{"compound": "BaBiAsO6", "space_group": "P312", "method": "PBEsol+D3(BJ)", "volume [Å3/atom]": 15.5}
{"compound": "BaSi₂ (barium disilicide)", "space_group": "P6/mmm", "method": "DFT-r2SCAN", "volume [Å3/atom]": 25.0, "experiment": "volume 26.87 Å³/atom (diffraction)"}
{"compound": "LaYP₂", "space_group": "R3̄m", "method": "rMS-RPBEl", "volume [Å3/atom]": 25.5}
{"compound": "MgTaCu₄", "space_group": "F4̄3m", "system": "biaxially strained by +1.5% in the (001) plane", "method": "DFT-r2SCAN", "volume [Å3/atom]": 13.8}
{"compound": "Au₂HfSe₃", "space_group": "C2/m", "method": "DFT-HSE06", "volume [Å3/atom]": 24.2}
{"compound": "Cd₂Zn₃Se₃Te₂", "space_group": "R3m", "method": "DFT-HSE06", "volume [Å3/atom]": 27.8}
{"compound": "HoCoC", "space_group": "P4₂/mmc", "method": "DFT-PBEsol", "volume [Å3/atom]": 14.4}
{"compound": "AuPd₅Sn₆", "space_group": "P3̄m1", "method": "DFT-PBEsol", "volume [Å3/atom]": 20.1}
{"compound": "WMo₂NbO₈", "space_group": "P2/m", "method": "PET-MAD-S 1.6 (machine-learned potential)", "volume [Å3/atom]": 11.2}
{"compound": "Nb (niobium)", "method": "DFT-HSE06", "volume [Å3/atom]": 17.9, "experiment": "volume 17.98 Å³/atom (diffraction)"}
{"compound": "Mg₄Pd₂GaAl", "space_group": "P6̄2m", "method": "DFT-PBEsol", "volume [Å3/atom]": 17.7}
{"compound": "Ca₂NCl (calcium nitride chloride)", "space_group": "R3̄m", "method": "PET-OMat-S (machine-learned potential)", "volume [Å3/atom]": 19.4}
{"compound": "FeB", "space_group": "P-6m2", "system": "-0.75% uniaxial strain along [1-100]", "method": "DFT-PBEsol", "volume [Å3/atom]": 7.9, "experiment": "unstrained FeB (Pnma): volume 8.23 Å³/atom (300 K, diffraction)"}
{"compound": "ScInSe₂O₈", "space_group": "P3̄m1", "method": "DFT-PBEsol", "volume [Å3/atom]": 17.0}
{"compound": "Ba₂SnSb₂", "space_group": "Immm", "method": "DFT-r2SCAN", "volume [Å3/atom]": 36.4}
{"compound": "InAl₄N₂As₃", "space_group": "I4̄m2", "method": "DFT (LDA)", "volume [Å3/atom]": 17.2}
{"compound": "FeCo3", "space_group": "P4/mmm", "method": "DFT-r2SCAN", "volume [Å3/atom]": 11.2}
{"compound": "Fe₂RuB₃", "space_group": "R32", "method": "PET-OMat-S (machine-learned potential)", "volume [Å3/atom]": 8.8}
{"compound": "PdAg", "space_group": "Fd3̄m", "method": "DFT-HSE06", "volume [Å3/atom]": 16.1}
{"compound": "Ta₄Mo₃Ir", "space_group": "Pmmm", "system": "biaxially strained by +0.8% in the (001) plane", "method": "r2SCAN+SOC", "volume [Å3/atom]": 16.6}
{"compound": "Mg₂GeO₄ (magnesium orthogermanate)", "space_group": "Fd3̄m", "system": "pressure: 7.5 GPa", "method": "DFT-PBEsol", "volume [Å3/atom]": 9.7, "experiment": "Mg2GeO4 (Fd-3m) at ambient pressure: volume 10.01 Å³/atom (diffraction)"}
{"compound": "CdHfF6", "space_group": "P4/mmm", "system": "P4/mmm order with 67% unlike pairs", "method": "DFT-PBEsol", "volume [Å3/atom]": 19.0}
{"compound": "Ni₃PdPt₄Pb₄", "space_group": "I4mm", "system": "biaxially strained by -3% in the (100) plane", "method": "DFT-PBEsol", "volume [Å3/atom]": 17.0}
{"compound": "Sb₇O₅F₁₁", "space_group": "C2", "system": "pressure: 5 GPa", "method": "DFT-PBEsol", "volume [Å3/atom]": 13.2}